Calculated properties

crystal & symmetry & system & experiment & theory & theoretical bandgap [eV] \\
\hline
Ti4AsN2S & P-6m2, hexagonal & - & - & HSE & 0.00 \\
La2ZnO4 & I4/mmm, tetragonal & - & - & PBEsol+SOC & 0.55 \\
Sc2InAlN4 & Pm, monoclinic & - & - & evGW@r²SCAN & 3.09 \\
GdPd2In & Immm, orthorhombic & - & - & HISS & 0.00 \\
Ag4CaSb2 & R-3m, rhombohedral & - & - & HSE12 & 0.00 \\
Sr2HfSe4 & Pbam, orthorhombic & lattice parameters set to Sr2HfS4 values & - & r²SCAN & 1.14 \\
CdHg3Zn2Se6 & P3m1, trigonal & - & - & r²SCANh & 0.63 \\
Sc2RuIr & P4/mmm, tetragonal & - & - & GGA-PBEsol & 0.00 \\
Ni4Al & I4/m, tetragonal & - & - & HSE & 0.00 \\
NbVO5 & Ama2 & - & - & LDA & 2.05 \\
ordered AlP0.5Sb0.5 & R3m, rhombohedral & at a pressure of 3 GPa & - & B1WC & 0.98 \\
CsIrS2 & R3m, rhombohedral & - & - & HSE & 2.35 \\
VNi6Bi & P4/mmm & -2% biaxial strain in the (001) plane & - & HSE & 0.00 \\
Zn2SnSiN4 & I-4, tetragonal & +2% (001) biaxial strain & - & LDA (VWN) & 1.39 \\
Li4AgCl5 & R3m, rhombohedral & - & - & GW (G₀W₀@PBEsol) & 4.91 \\
Ti2W & I4/mmm, tetragonal & under biaxial strain of +3% in the (001) plane, other dimensions fixed & - & HISS & 0.00 \\
Ba2InO3F & P4/nmm, tetragonal & - & band gap = 4.28 eV (powder, diffuse reflectance) & HSE & 3.62 \\
B3As2Sb & Imm2 & +3% uniaxial strain along [010], other dimensions held & - & DD-r²SCANH & 1.21 \\
AsFCl2 & Cm, monoclinic & at a pressure of 3 GPa & - & DD-RSH-CAM & 5.13 \\
wurtzite CdS & P63mc & +2% uniaxial strain along [0001] & unstrained CdS (P63mc): band gap = 2.4 eV (bulk) & HSE & 2.15 \\
TaPbSe2 & P-6m2, hexagonal & - & band gap = 0 eV (a metal, no gap) & HSE & 0.00 \\
MgYZn2Ga & I-4m2, tetragonal & lattice parameters set to MgYZn2Pb values & - & HSE & 0.00 \\
BaBi2Al2O7 & R32, rhombohedral & under biaxial strain of +1.5% in the (0001) plane, other dimensions fixed & - & GGA-PBEsol & 3.39 \\
Bi2O2S & P-3m1, trigonal & - & - & WC & 1.54 \\
ordered Hg0.75Zn0.25Te & Amm2, orthorhombic & at a pressure of 2 GPa & - & HSE12 & 0.79 \\
AlIn3NP3 & Cm, monoclinic & +3.6% [100]/[010] shear strain & - & HSE & 0.48 \\
AlNbO4 & Pnc2, orthorhombic & uniaxially strained by +2.4% along [100], zero transverse strain & - & r²SCAN & 3.44 \\
LuRuZn2 & I4/mmm, tetragonal & - & - & rev-vdW-DF2 & 0.00 \\
Pb2Sn2Se2TeS & Cm & - & - & HSE & 0.58 \\
LaMnSbO6 & P312, trigonal & -2% (10-10) biaxial strain & - & B3PW91 & 4.36 \\
ordered In0.25Ga0.75P & P3m1, trigonal & -1.2% (10-10) biaxial strain & - & r²SCAN0 & 2.48 \\
HfSn2S6 & R-3, rhombohedral & at a pressure of 1.5 GPa & - & HSE06+D3(BJ) & 1.24 \\